Computed values

crystal; space group; case; method; remark; result; lab value
NiPtCu2; I4/mmm; -; PBEsol; doubtful; D(E) averaged from about 0.2 eV below to about 0.2 eV above EF 1.056 states/eV per atom; -
CsZnCl3; Pm-3m; -; PBEsol; -; B0 42 GPa; -
carbon; R-3m; at 2 GPa; optB88-vdW; -; V/N 8.7 A^3/atom; C (Fd-3m) at ambient pressure: volume = 5.67 Å³/atom (diffraction)
B2 YAu; Pm-3m; -; PBEsol; doubtful; electron-phonon resistivity at 300 K 29.3 uOhm cm; -
BaAlGeH; P3m1; at 2 GPa; PBEsol; -; "G_VRH 43.69 GPa; modulus of elasticity (Hill average) 105.1 GPa; elastic modulus C11 144.9 GPa; elastic modulus C12 35.95 GPa; elastic modulus C13 33.58 GPa"; -
GaBAs2; R3m; -2.25% biaxial strain in the (0001) plane; r2SCAN; -; theoretical Eg 0.34 eV; -
BeTaSi; P63/mmc; -; LDA; -; lowest Γ-point phonon frequency excluding acoustic modes (imaginary reported as negative) 115.4 cm⁻¹; -
TaWSi; P3m1; -; r2SCAN; -; "D(E) averaged from about 0.2 eV below to about 0.2 eV above EF 0.496 states/eV per atom; average Fermi velocity 5.962 10⁵ m/s; isotropically averaged Drude plasma energy 5.434 eV; ab-plane unscreened plasma frequency 5.311 eV; Drude ħω_p (c-axis component) 5.674 eV; bulk resistivity × MFP, directional mean 10.53 10⁻¹⁶ Ω m²"; -
HfPtSi; F-43m; +1.2% biaxial strain in the (001) plane; vdW-DF-C09; -; "directionally averaged hole effective mass (harmonic mean) 0.428 mₑ; strain energy Es 3.730 meV per atom; mean in-plane stress σ∥ (positive = tensile) 2.678 GPa"; -
rock-salt scandium(III) nitride; Fm-3m; -; LDA; -; D(E) averaged from about 0.4 eV below to about 0.4 eV above EF 0.043 states/eV per atom; -
InAl2PAs2; P3m1; -2.25% uniaxial strain along [1-100], other dimensions held; PBEsol; -; "strain energy Es 4.795 meV per atom; uniaxial stress (+ tensile, − compressive) -2.888 GPa"; -
rock-salt barium monotelluride; Fm-3m; -2% biaxial strain in the (001) plane; r2SCAN; doubtful; electron effective mass m* 0.37 mₑ; -